optB88-vdW run on CaMgIn2Al (I-4m2) finished: DOS near EF (about ±0.2 eV) = 0.252 states/eV per atom
r2SCAN run on monoclinic BaPdRhGe2 (barium palladium rhodium germanide) (C2) finished: calculated band gap = 0.0 eV
PBEsol run on tetragonal intermetallic ScV2Ga4 (I4/mmm) finished: E_form = -0.5 eV atom⁻¹
AM05 run on tetragonal intermetallic Pt6AlIn (P4/mmm), P4/mmm-ordered, unlike-pair fraction 67% finished: DOS near EF (about ±0.4 eV) = 0.648 states/eV per atom
PBE+U run on monoclinic Na5TlFeO4 (sodium thallium iron oxide) (Cc) finished: cell length a = 7.953 Å, b = 14.06 Å, lattice constant c = 6.062 Å, interaxial angle β in the conventional cell = 93.60 degrees
HSE06 run on tetragonal intermetallic MnCu2Zn (P4/mmm), (001) plane strained biaxially by -0.5% finished: DOS near EF (about ±0.4 eV) = 0.276 states/eV per atom, largest on-site spin moment = 4.171 μB
MS0 run on TiWPt2Si2 (P21/m) finished: DOS near EF (about ±0.4 eV) = 0.556 states/eV per atom
HLE17 run on monoclinic Bi2AlS4I (C2/m) (remark: doubtful) finished: electron effective mass m* = 0.48 m_e
PBEsol run on hexagonal NaBeAs (sodium beryllium arsenide) (P6_3/mmc), (10-10) plane strained biaxially by -1% finished: volume = 18 Å^3/atom; vs experiment: unstrained NaBeAs (P63/mmc): volume 18.85 Å³/atom (diffraction)
SevenNet-0 (machine-learned potential) run on Cd3Zn3S2Se4 (P3m1) finished: volume = 25 Å^3/atom
GW (G₀W₀@HSE06) run on rhombohedral Na2ZnSnCl6 (sodium zinc tin chloride) (R3) finished: calculated band gap = 4.9 eV
r2SCAN run on tetragonal Ba3In2O6 (barium indium oxide) (I4/mmm), -0.75% axial strain in the [100] direction finished: electron effective mass m* = 0.36 m_e